Computed values

PbCd2Se3 (P3m1)
functional: PBEsol0
calculated smallest direct gap: 2.448 eV

trigonal Al2PAs (P-3m1, trigonal)
functional: HSE12s
density of states within about 0.4 eV of the Fermi level: 0.142 states/eV per atom

SnSi3Te8 (C2)
functional: r²SCAN
electron effective mass: 0.51 m_e

trigonal RhAgPtAl5 (P3m1, trigonal)
functional: PBEsol
formation energy: -0.5 eV/atom

orthorhombic SnSb (Pmna, orthorhombic)
functional: PBEsol
calculated band gap: 0.0 eV
expt.: SnSb (phase not stated): band gap 0 eV (a metal, no gap)

CoAg (P4/nmm)
functional: PBEsol
volume: 14 Å³/atom

triclinic C6H8O4 (P1, triclinic), under an applied pressure of 3 GPa
functional: TASK
remark: doubtful: the cell's symmetry or starting geometry may have kept it from a lower structure
electron effective mass: 2.65 m_e

Li3VSSe3 (R3m)
functional: HSE06
calculated smallest direct gap: 2.923 eV

tetragonal Rb2TeCl4Br2 (I4/mmm, tetragonal), uniaxial strain ε = -0.8% along [110]
functional: PBEsol
hole mass (harmonic mean over directions): 1.255 m_e
energy relative to the unstrained cell: 0.168 meV/atom
uniaxial stress, positive in tension: -0.115 GPa

tetragonal Ca2MgNi4Al3 (P-4m2, tetragonal)
functional: v2-sregTM
density of states within about 0.2 eV of the Fermi level: 0.585 states/eV per atom

orthorhombic KNa4Cl5 (Immm, orthorhombic)
functional: vdW-DF-cx
volume: 25 Å³/atom

Ca6CrSO7 (F-43m)
functional: CHGNet 0.3.0 (machine-learned potential)
remark: without LO-TO splitting
highest zone-center phonon: 495 cm-1

hexagonal Li2NbVS4 (P-6m2, hexagonal)
functional: LDA
formation energy: -1.4 eV/atom

orthorhombic Y2TaN3O (Immm, orthorhombic), under an applied pressure of 10 GPa
functional: vdW-DF3-opt1
volume: 13 Å³/atom

hexagonal CeOF (P63/mmc, hexagonal)
functional: PBEsol+SOC
magnetic moment: 0.3 μB/atom

cubic Pb6SiSe8 (F-43m, cubic)
functional: MACE-MPA-0 (machine-learned potential)
formation energy: -0.4 eV/atom

Sr3W2N6 (I4/mmm)
functional: r²SCAN
density of states within about 0.4 eV of the Fermi level: 0.098 states/eV per atom

orthorhombic Sn3Ge4Si3 (Imm2, orthorhombic), (001) in-plane biaxial strain of +1.5%
functional: N12
density of states within about 0.2 eV of the Fermi level: 0.020 states/eV per atom

monoclinic PtTaS2Se2 (C2/m, monoclinic), in the HfTaS2Se2 lattice
functional: HSE06+D3(BJ)
calculated band gap: 0.0 eV

LaVNO (P4/mmm)
functional: PBEsol
density of states within about 0.4 eV of the Fermi level: 0.584 states/eV per atom
largest spin moment on one atom: 2.272 μB

bcc Ta
functional: PBEsol
bulk modulus: 209 GPa
expt.: bulk modulus 200 GPa (298 K, isothermal)

orthorhombic WMo3S2Te6 (Imm2, orthorhombic), (010) in-plane biaxial strain of +1%
functional: MS2
remark: doubtful
hole mass (harmonic mean over directions): 1.344 m_e

α-BaZrP2O8 (C2/m)
functional: RPA@r2SCAN
formation energy: -3.0 eV/atom

tetragonal Ni2AuAl (P4/mmm, tetragonal)
functional: MS1
density of states within about 0.2 eV of the Fermi level: 0.437 states/eV per atom
mean Fermi velocity: 5.025 10⁵ m/s

Sr2Ca2AsBiO (I4mm)
functional: SevenNet-0+D3(BJ) (machine-learned potential)
elastic constant C44: 14.67 GPa
Poisson's ratio (Hill average): 0.314
longitudinal speed of sound in a polycrystal: 3.699 km/s
transverse speed of sound in a polycrystal: 1.925 km/s
elastic Debye temperature: 215.4 K

orthorhombic In3Al2N4As (Imm2, orthorhombic), (001) in-plane biaxial strain of +1.6%
functional: r²SCAN
lattice constant a: 3.480 Å
lattice constant b: 3.637 Å
lattice constant c: 24.62 Å
density: 5.643 g/cm³
mean distance to the nearest neighbour: 2.087 Å
shortest distance from In to its first shell of neighbours: 2.162 Å

LiScNiSi (F-43m)
functional: LDA
volume: 12 Å³/atom

hexagonal RbIrS2 (P63/mmc, hexagonal)
functional: PBEsol
electron effective mass: 0.37 m_e

C4H4N6O5 (P21/c)
functional: r2SCAN+D3(BJ)
volume: 9 Å³/atom
expt.: volume 9.84 Å³/atom (294 K, diffraction)

cubic Mg4SiGeO8 (F-43m, cubic), (001) in-plane biaxial strain of -0.75%
functional: HSE06+BSE
refractive index at 589 nm with excitons: 1.782

tetragonal Fe2WCSn (P4/mmm, tetragonal), (001) in-plane biaxial strain of -2%
functional: HSE06
calculated band gap: 0.0 eV

monoclinic Sc2TaNbN4O2 (Pm, monoclinic)
functional: PBEsol
transverse speed of sound in a polycrystal: 3.016 km/s
elastic Debye temperature: 443.0 K